DFT results

* MgZn2O3 (Cmc21): PBE formation energy per atom -1.83 eV atom⁻¹
* InAlP2 (P3m1): RPBE (remark: doubtful: it includes the strain energy of another functional's geometry) formation energy per atom -0.41 eV atom⁻¹
* RbPb2AsBr2 (P-6m2): optB88-vdW (remark: doubtful: it includes the strain energy of another functional's geometry) formation energy per atom -1.08 eV atom⁻¹
* MnP-type PtSi: PW91 formation energy per atom -0.63 eV atom⁻¹; vs expt.: formation enthalpy = -120 kJ/mol (298.15 K)
* ordered MnSe0.5Te0.5 (R3m): r2SCAN (remark: not the ground state; doubtful: it includes the strain energy of another functional's geometry) formation energy per atom -0.67 eV atom⁻¹
* PtNiSi2 (Pmc21): PBEsol formation energy per atom -0.66 eV atom⁻¹
* RuRhAl2 (P4/mmm): SevenNet-0 (machine-learned potential) formation energy per atom -0.93 eV atom⁻¹
* tetragonal LaC2 (I4/mmm): LDA formation energy per atom -0.04 eV atom⁻¹; vs expt.: formation enthalpy = -17 kcal/mol, or -0.246 eV/atom (298 K)
* ordered Sn0.5Ge0.5Te0.25Se1.75, ultrathin sheet: MACE-MPA-0 (machine-learned potential) formation energy per atom -0.19 eV atom⁻¹
* Ba3ZrTiSnO9 (Amm2): LDA (remark: doubtful: it includes the strain energy of another functional's geometry) formation energy per atom -3.26 eV atom⁻¹
* vacancy-ordered double perovskite Rb2SnBr6: r2SCAN (remark: doubtful: it includes the strain energy of another functional's geometry) formation energy per atom -1.53 eV atom⁻¹
* LaTiSi2 (Pmn21): PBE formation energy per atom -0.60 eV atom⁻¹
* scheelite ZrGeO4: SCAN (remark: doubtful: it includes the strain energy of another functional's geometry) formation energy per atom -2.86 eV atom⁻¹
* ordered CdAl1.5Ga0.5S4 (C2): PBEsol formation energy per atom -0.90 eV atom⁻¹
* Ti2CN (P-3m1): PBE formation energy per atom -1.13 eV atom⁻¹
* SrBiO2I (Cmcm): r2SCAN formation energy per atom -2.07 eV atom⁻¹